- pyrite FeS2 (No. 205), pressurized to 15 GPa: PBEsol+U volume 12 Å³ per atom [experiment: FeS2 (Pa-3) at ambient pressure: volume 13.25 Å³/atom (295 K, diffraction)]
- orthorhombic InS (No. 58): MN12-SX calculated smallest direct gap 2.142 eV [experiment: smallest direct gap 2.58 eV (orthorhombic, single crystal, 10 K, optical absorption)]
- AlGa2ScN4 (No. 156): DFT-PBEsol static permittivity 11
- Sr3Al2O6 (I4/mmm): DFT-r2SCAN energy of formation -3.2 eV per atom [experiment: Sr3Al2O6 (Pa-3): formation enthalpy -3544.7 kJ/mol, or -3.3398 eV/atom (298 K)]
- Fr6Se2IBr (No. 187), -2% biaxial strain parallel to (0001): DFT-r2SCAN mean electronic relative permittivity 3.179, long-wavelength refractive index (mean over directions) 1.783
- Tl2PbGeBr6 (R3): DFT-PBEsol mean electron mass 0.36 electron masses
- B3PAsSb (No. 44), pressurized to 9 GPa: DFT-r2SCAN lowest optical phonon at the zone centre (negative if imaginary) 144.9 cm⁻¹, mean lattice thermal conductivity at 300 K 241.6 W/(m K), mean lattice thermal conductivity at 300 K with a single isotope of each element 294.5 W/(m K)
- ordered Sc0.6In0.4N (No. 139): DFT-PBEsol energy of formation -1.1 eV per atom
- Al2GaInSb3As (No. 8): DFT (LDA) volume 28 Å³ per atom
- SnAg4Sb (No. 123), +1% biaxial strain parallel to (110): DFT-r2SCAN volume 20 Å³ per atom
- YPSe4 (No. 2): r²SCAN+D3(BJ) lowest optical phonon at the zone centre (negative if imaginary) 55.94 cm⁻¹
- Sc2CdS4 (No. 111), cell parameters taken from CdAl2S4: DFT-HSE06 calculated smallest direct gap 3.245 eV [experiment: unstrained Sc2CdS4 (spinel, Fd-3m): optical gap 2.3 eV (optical absorption)]